First-principles data

Within r2SCAN+rVV10, Al₅NbPtRu₅ [I4̄m2] is found to have an atomic volume of 13.7 Å³/atom.
F₃₄Fe₇Pb₇ [C2/m] was studied in PBEsol0 (remark: not the ground state), where its atomic volume equals 14.0 Å³/atom. Experimentally, F34Fe7Pb7 (C2/m) has a volume of 14.24 Å³/atom (diffraction).